{"formula": "NaMn2GaO4", "sg": "Pmn21, No. 31", "xc": "r2SCAN", "largest atom-resolved magnetic moment [Bohr magnetons]": 3.94, "μ_0M [T]": 0.00, "energy of the lowest non-ferromagnetic order relative to the ferromagnetic state [meV per magnetic atom]": -103}
{"formula": "NdMn2Si2", "sg": "I4/mmm", "xc": "r2SCAN", "remark": "4f moments left out", "largest atom-resolved magnetic moment [Bohr magnetons]": 3.42, "μ_0M [T]": 0.00, "abs(P(E_F)) [%]": 0.0, "energy of the lowest non-ferromagnetic order relative to the ferromagnetic state [meV per magnetic atom]": -82, "experiment": "ordered moment 2.83 μB (for Nd, 1.6 K, neutron diffraction), saturation moment per atom 1.03 μB (ThCr2Si2 type, powder, 4.2 K, at 20 kOe, Faraday method)"}
{"formula": "SrTc2O6", "sg": "P42/mnm, No. 136", "xc": "r2SCAN", "largest atom-resolved magnetic moment [Bohr magnetons]": 0.77, "μ_0M [T]": 0.00, "abs(P(E_F)) [%]": 0.0, "energy of the lowest non-ferromagnetic order relative to the ferromagnetic state [meV per magnetic atom]": -29}
{"formula": "CsCl-type VMn", "xc": "r2SCAN", "largest atom-resolved magnetic moment [Bohr magnetons]": 2.62, "μ_0M [T]": 0.09, "abs(P(E_F)) [%]": 6}
{"formula": "CuAu-I-type MnPd", "xc": "r2SCAN", "largest atom-resolved magnetic moment [Bohr magnetons]": 4.12, "μ_0M [T]": 0.00, "abs(P(E_F)) [%]": 0.0, "energy of the lowest non-ferromagnetic order relative to the ferromagnetic state [meV per magnetic atom]": -170, "experiment": "MnPd (CuAuI type, P4/mmm): ordered moment 4.4 μB (for Mn, 298 K, neutron diffraction)"}
{"formula": "FeCrO3", "sg": "R32, No. 155", "xc": "r²SCAN+U", "largest atom-resolved magnetic moment [Bohr magnetons]": 3.92, "μ_0M [T]": 0.00, "energy of the lowest non-ferromagnetic order relative to the ferromagnetic state [meV per magnetic atom]": -125}
{"formula": "KCoO2", "sg": "I-42d", "xc": "r2SCAN", "largest atom-resolved magnetic moment [Bohr magnetons]": 2.54, "μ_0M [T]": 0.00, "energy of the lowest non-ferromagnetic order relative to the ferromagnetic state [meV per magnetic atom]": -311}
{"formula": "LiNbO3-type FeScO3", "xc": "r²SCAN+U", "largest atom-resolved magnetic moment [Bohr magnetons]": 3.91, "μ_0M [T]": 0.00, "energy of the lowest non-ferromagnetic order relative to the ferromagnetic state [meV per magnetic atom]": -165, "experiment": "ordered moment 3.71 μB (for Fe, 5 K, neutron powder diffraction)"}
{"formula": "BeMo2O4", "sg": "Fd-3m, No. 227", "xc": "r2SCAN", "largest atom-resolved magnetic moment [Bohr magnetons]": 0.68, "μ_0M [T]": 0.00, "abs(P(E_F)) [%]": 0.0, "energy of the lowest non-ferromagnetic order relative to the ferromagnetic state [meV per magnetic atom]": -54}
{"formula": "Mn2CoGe2", "sg": "I4/mmm, No. 139", "xc": "r2SCAN", "largest atom-resolved magnetic moment [Bohr magnetons]": 3.33, "μ_0M [T]": 0.00, "abs(P(E_F)) [%]": 0.0, "energy of the lowest non-ferromagnetic order relative to the ferromagnetic state [meV per magnetic atom]": -69.7}
{"formula": "La2NiO4", "sg": "I4/mmm, No. 139", "xc": "r²SCAN+U", "largest atom-resolved magnetic moment [Bohr magnetons]": 1.60, "μ_0M [T]": 0.00, "energy of the lowest non-ferromagnetic order relative to the ferromagnetic state [meV per magnetic atom]": -139, "experiment": "La2NiO4 (P42/ncm): ordered moment 1.7 μB (for Ni, roughly)"}
{"formula": "FeF3", "sg": "R32", "xc": "r²SCAN+U", "largest atom-resolved magnetic moment [Bohr magnetons]": 4.08, "μ_0M [T]": 0.00, "energy of the lowest non-ferromagnetic order relative to the ferromagnetic state [meV per magnetic atom]": -133, "experiment": "FeF3 (Fd-3m): ordered moment 3.32 μB (for Fe, by neutron scattering); FeF3 (R-3c): saturation magnetisation 0.004 T (300 K, weak net moment of antiferromagnet)"}